First-principles data

- TiZrSnS₆ (space group R3̄), R3̄-ordered, unlike-pair fraction 100%: HSE06 hybrid DFT (remark: doubtful: it includes the strain energy of another functional's geometry) ΔE relative to the R3 configuration -0.069 meV per atom
- ordered Al₀.₅In₀.₅P₀.₂₅As₀.₂₅Sb₀.₅ (space group Amm2): PBEsol+D3(BJ) (remark: doubtful: it includes the strain energy of another functional's geometry) formation enthalpy -0.10 eV/atom
- SnSSe (space group P6₃mc), ε_biax = +3% in the (0001) plane: HSE06 hybrid DFT calculated band gap E_g 1.24 eV [measured: SnSSe (alloy, P-3m1): band gap = 1.59 eV (nanostructure, diffuse reflectance)]
- AgNi₂Sn₄ (space group R3̄m): PET-OMat-S (machine-learned potential) bulk modulus B 74 GPa
- C₂Br₆Se (space group P2₁/m), at a pressure of 3 GPa: GW (G0W0 from r2SCAN) calculated min. direct gap 1.990 eV
- LuPo (space group R3̄m): DFT (PBEsol) bulk modulus B 57 GPa
- Zr₂MnCu (space group P4/mmm), P4/mmm-ordered, unlike-pair fraction 33%: r2SCAN meta-GGA calculated band gap E_g 0.00 eV
- C₂H₆N₁₀S₂ (space group P1̄), ε_biax = +1% in the (001) plane: PBE0-1/3 calculated min. direct gap 4.805 eV
- V₄WC₄P (space group R3̄m): r2SCAN meta-GGA C33 451.0 GPa, C44 104.6 GPa, Voigt-Reuss-Hill Poisson ratio ν_VRH 0.305, polycrystalline longitudinal elastic wave velocity v_l 7.590 km s⁻¹, polycrystalline transverse sound velocity 4.017 km s⁻¹, θ_D from elastic constants 617.0 K
- SnGe2C3Si2 (space group P1), -2.4% biaxial strain in the (001) plane: N12 elastic strain energy 13.76 meV per atom, average of the two in-plane principal stresses (tension taken as positive) -6.675 GPa
- Nb₄Al₂BC (space group P312): MACE-MPA-0 (machine-learned potential) softest optical mode frequency at q = 0 (negative if unstable) 73.02 1/cm
- ordered Mg₀.₅Hg₀.₅SnO₃ (space group R3): MS1 calculated band gap E_g 1.40 eV
- ZrNbPt₂Pd₄ (space group P4/mmm): SevenNet-0 (machine-learned potential) (remark: without LO-TO splitting) highest phonon wavenumber at q = 0 (without LO–TO splitting) 172 1/cm
- Al₃NO₇ (space group R3m): DFT-LDA calculated band gap E_g 2.57 eV
- In₂Al₅Sb₆As (space group R3m): LAK formation enthalpy -0.26 eV/atom
- Ta₇Mo (space group R3̄m), ε_[11̄00] = +3.6%, uniaxial: DFT-LDA density of states N(E) averaged over approximately E_F ± 0.2 eV 1.219 states/eV per atom